With r²SCAN+rVV10, we obtain for Rb2CoS2 (Ibam, orthorhombic) a maximum atomic magnetic moment μ_max of 2.26 Bohr magnetons, a magnetic polarization J of 0.00 T and an energy gain of the FM state over the most stable alternative spin configuration of -108 meV per magnetic atom.
With DFT-r2SCAN, we obtain for Li9U2S8 (R-3m, rhombohedral) (remark: the magnetic order is undecided) a maximum atomic magnetic moment μ_max of 2.22 Bohr magnetons, a magnetic polarization J of 0.16 T, an absolute value of the spin polarization at E_F of 67 % and an energy gain of the FM state over the most stable alternative spin configuration of 0.0 meV per magnetic atom.
With DFT-PBE, we obtain for CrTiN2 (P4/mmm) a maximum atomic magnetic moment μ_max of 2.01 Bohr magnetons, a magnetic polarization J of 0.00 T, an absolute value of the spin polarization at E_F of 0.0 % and an energy gain of the FM state over the most stable alternative spin configuration of -53 meV per magnetic atom.
Calculations on CeU2O6 (P-1, triclinic) with r²SCAN+U (remark: the magnetic order is undecided) yield a maximum atomic magnetic moment μ_max of 1.68 Bohr magnetons, a magnetic polarization J of 0.00 T and an energy gain of the FM state over the most stable alternative spin configuration of 0.0 meV per magnetic atom.
Calculations on Mn2TaAl (Fm-3m, cubic) with DFT-r2SCAN yield a maximum atomic magnetic moment μ_max of 2.95 Bohr magnetons, a magnetic polarization J of 0.92 T, an absolute value of the spin polarization at E_F of 9 % and an energy gain of the FM state over the most stable alternative spin configuration of 70 meV per magnetic atom.
Calculations on Mn3Ta6O11 (P-3m1, trigonal) with r²SCAN+U (remark: the magnetic order is undecided) yield a maximum atomic magnetic moment μ_max of 4.21 Bohr magnetons, a magnetic polarization J of 0.00 T and an energy gain of the FM state over the most stable alternative spin configuration of -29 meV per magnetic atom.
Calculations on FePO4 (Cmcm) with r²SCAN+U yield a maximum atomic magnetic moment μ_max of 3.98 Bohr magnetons, a magnetic polarization J of 0.00 T and an energy gain of the FM state over the most stable alternative spin configuration of -23 meV per magnetic atom. Experimentally, FePO4 (Pnma) has an ordered moment of 4.15 μB (for Fe, at 2 K, by neutron diffraction, on a powder).
Calculations on Fe5Co3P4 (Pm, monoclinic) with DFT-r2SCAN yield a maximum atomic magnetic moment μ_max of 2.57 Bohr magnetons, a magnetic polarization J of 0.86 T, an absolute value of the spin polarization at E_F of 46 % and an energy gain of the FM state over the most stable alternative spin configuration of 37 meV per magnetic atom.
With r²SCAN+U, we obtain for Na4CuMn5O10 (P-1, triclinic) a maximum atomic magnetic moment μ_max of 3.46 Bohr magnetons, a magnetic polarization J of 0.00 T and an energy gain of the FM state over the most stable alternative spin configuration of -39 meV per magnetic atom.
With DFT-r2SCAN, we obtain for Li7Mn2Fe7O16 (P1, triclinic) a maximum atomic magnetic moment μ_max of 3.86 Bohr magnetons and an energy gain of the FM state over the most stable alternative spin configuration of -359 meV per magnetic atom.
Calculations on Ni3Pt (R-3m, rhombohedral) with DFT-r2SCAN yield a maximum atomic magnetic moment μ_max of 0.94 Bohr magnetons, a magnetic polarization J of 0.68 T, an absolute value of the spin polarization at E_F of 71 % and an energy gain of the FM state over the most stable alternative spin configuration of 28 meV per magnetic atom. As measured, Ni0.75Pt0.25 (alloy) has a saturation moment per atom of 0.44 μB.
Calculations on Cs5Rb2Ni2F11 (I4/mmm, tetragonal) with DFT-r2SCAN yield a maximum atomic magnetic moment μ_max of 1.69 Bohr magnetons, a magnetic polarization J of 0.00 T and an energy gain of the FM state over the most stable alternative spin configuration of -62 meV per magnetic atom.
Calculations on Cu3Ti2F14 (P-1, triclinic) with r²SCAN+U (remark: the magnetic order is undecided) yield a maximum atomic magnetic moment μ_max of 0.75 Bohr magnetons and a magnetic polarization J of 0.04 T.
With DFT-r2SCAN, we obtain for LiV2F6 (R3, rhombohedral) (remark: the magnetic order is undecided) a maximum atomic magnetic moment μ_max of 1.96 Bohr magnetons, a magnetic polarization J of 0.56 T, an absolute value of the spin polarization at E_F of 100 % and an energy gain of the FM state over the most stable alternative spin configuration of 4 meV per magnetic atom.
Calculations on Co3S4 (tricobalt tetrasulfide) (P-3m1, trigonal) with DFT-r2SCAN yield a maximum atomic magnetic moment μ_max of 1.59 Bohr magnetons, a magnetic polarization J of 0.33 T, an absolute value of the spin polarization at E_F of 81 % and an energy gain of the FM state over the most stable alternative spin configuration of 18 meV per magnetic atom.
With r²SCAN+U, we obtain for Ti8O11 (C2/m, monoclinic) a maximum atomic magnetic moment μ_max of 0.92 Bohr magnetons and a magnetic polarization J of 0.00 T.
Calculations on Li2Ti3O6 (C2/m, monoclinic) with DFT-r2SCAN (remark: the magnetic order is undecided) yield a maximum atomic magnetic moment μ_max of 0.42 Bohr magnetons, a magnetic polarization J of 0.00 T, an absolute value of the spin polarization at E_F of 0.0 % and an energy gain of the FM state over the most stable alternative spin configuration of -2 meV per magnetic atom.
With DFT-PBE, we obtain for TbMnSi2 (Cmcm, orthorhombic) (remark: 4f moments left out) a maximum atomic magnetic moment μ_max of 1.87 Bohr magnetons, a magnetic polarization J of 0.33 T, an absolute value of the spin polarization at E_F of 14 % and an energy gain of the FM state over the most stable alternative spin configuration of 2 meV per magnetic atom.
Calculations on GdPd5In4 (P4/m, tetragonal) with DFT-r2SCAN yield a maximum atomic magnetic moment μ_max of 7.07 Bohr magnetons, a magnetic polarization J of 0.46 T, an absolute value of the spin polarization at E_F of 4 % and an energy gain of the FM state over the most stable alternative spin configuration of 1 meV per magnetic atom.
With DFT-r2SCAN, we obtain for LiMnP (P4/nmm, tetragonal) a maximum atomic magnetic moment μ_max of 3.55 Bohr magnetons, a magnetic polarization J of 0.00 T and an energy gain of the FM state over the most stable alternative spin configuration of -431.5 meV per magnetic atom.
Calculations on MnUO4 (manganese uranate) (Cmmm, orthorhombic) with r²SCAN+U yield a maximum atomic magnetic moment μ_max of 4.13 Bohr magnetons, a magnetic polarization J of 0.74 T and an energy gain of the FM state over the most stable alternative spin configuration of 5 meV per magnetic atom.
Calculations on BaLaTi2O6 (Fm-3m, cubic) with DFT-r2SCAN (remark: the magnetic order is undecided) yield a maximum atomic magnetic moment μ_max of 0.08 Bohr magnetons, a magnetic polarization J of 0.02 T, an absolute value of the spin polarization at E_F of 5 % and an energy gain of the FM state over the most stable alternative spin configuration of 1 meV per magnetic atom.
Calculations on MnSO3·H2O (C2, monoclinic) with r²SCAN+U yield a maximum atomic magnetic moment μ_max of 4.25 Bohr magnetons, a magnetic polarization J of 0.00 T and an energy gain of the FM state over the most stable alternative spin configuration of -6 meV per magnetic atom.
Calculations on MnFeO3(OH) (P2, monoclinic) with r²SCAN+rVV10 yield a maximum atomic magnetic moment μ_max of 3.83 Bohr magnetons, a magnetic polarization J of 0.39 T and an energy gain of the FM state over the most stable alternative spin configuration of -113 meV per magnetic atom.